| Formula | Symmetry | experimental value | Method | Volume [Å³/atom] |
|---|---|---|---|---|
| Al4SnO7 | Pmn21 | - | r²SCAN | 13.5 |
| CdNaAs | Pnma | volume = 22.71 Å³/atom (diffraction) | r²SCAN | 22.6 |
| BeHgS₂ | I-42d | - | HSEsol | 18.6 |
| ordered ZrSn₀.₁₂₅Si₀.₈₇₅ | P-1 | - | r²SCAN | 18.3 |
| GaCo₂Pr₂C | Immm | - | r²SCAN | 18.5 |
| In₂Sc₄O₉ | P-3c1 | - | r²SCANh | 12.0 |
| ZnCa | Cmcm | - | r²SCAN | 26.1 |
| orthorhombic perovskite GaPrO₃ | - | - | HSE | 11.7 |